compound & symmetry & theory & result & expt. \\
\hline
Al1 Au2 Hf1 & Fm-3m & r²SCAN & lattice constant a 6.570 Å & a = 6.55 Å (Cu2AlMn type, from two-phase alloy of this nominal composition, X-ray powder diffraction) \\
demicheleite-(Cl) (BiSCl) & Pnma & SCAN & volume 26.4 Å³ per atom & volume = 25.79 Å³/atom (diffraction) \\